Experimentally, InN (F-43m) has a highest zone-centre phonon of 457 cm⁻¹ (film, Raman scattering). wurtzite InN (P63mc) (+3% biaxial strain in the (0001) plane) was studied in DFT (PBEsol) (remark: without LO-TO splitting), where its top zone-centre optical mode equals 533 cm⁻¹. In2Ge2O7 (Fd-3m) (at 4.5 GPa) was studied in DFT (PBEsol) (remark: without LO-TO splitting), where its top zone-centre optical mode equals 805 cm⁻¹. Experiment gives TiO2 (I41/amd) a highest zone-centre phonon of 639 cm⁻¹ (anatase, powder, Raman). anatase titanium(IV) oxide was studied in GFN1-xTB (tight binding) (remark: without LO-TO splitting), where its top zone-centre optical mode equals 536 cm⁻¹. MoTa₃ (P4/mmm, No. 123) (under biaxial strain of -1.5% in the (001) plane) was studied in DFT (LDA) (remark: without LO-TO splitting), where its top zone-centre optical mode equals 207 cm⁻¹. A sheet of ZrSSe (+2% biaxial strain in its plane) was studied in DFT (PBEsol) (remark: without LO-TO splitting), where its top zone-centre optical mode equals 306 cm⁻¹. BiKO₂ (R-3m, No. 166) was studied in DFT (r2SCAN) (remark: without LO-TO splitting), where its top zone-centre optical mode equals 404 cm⁻¹. zinc tin nitride (ZnSnN₂) (P3m1, No. 156) was studied in MACE-MPA-0 (machine-learned potential) (remark: without LO-TO splitting), where its top zone-centre optical mode equals 601 cm⁻¹. Within DFT (LDA), rock-salt TaC (Fm-3m) (remark: doubtful; without LO-TO splitting) is found to have a top zone-centre optical mode of 569 cm⁻¹. Measurements on unstrained CuGaO2 (rhombohedral delafossite, R-3m) find a highest zone-centre phonon of 729 cm⁻¹ (Raman spectroscopy). Within PET-OMAD-S (machine-learned potential), 2H-copper(I) gallium oxide (under biaxial strain of -1.5% in the (0001) plane) (remark: without LO-TO splitting) is found to have a top zone-centre optical mode of 750 cm⁻¹. Within PET-OMat-S (machine-learned potential), VHfN₂ (P4/mmm, No. 123) (remark: not the ground state; without LO-TO splitting) is found to have a top zone-centre optical mode of 535 cm⁻¹. GaBAsSb (R3m) was studied in PET-MAD-S 1.6 (machine-learned potential) (remark: doubtful: it relaxed to a cell whose proportions differ from the given one's by over 8%; without LO-TO splitting), where its top zone-centre optical mode equals 656 cm⁻¹. Experimentally, unstrained CuGaSe2 (I-42d) has a highest zone-centre phonon of 257 cm⁻¹ (polarised infrared reflectivity). Within DFT (PBEsol), chalcopyrite CGSe (uniaxially strained by +0.5% along [001]) (remark: without LO-TO splitting) is found to have a top zone-centre optical mode of 244 cm⁻¹.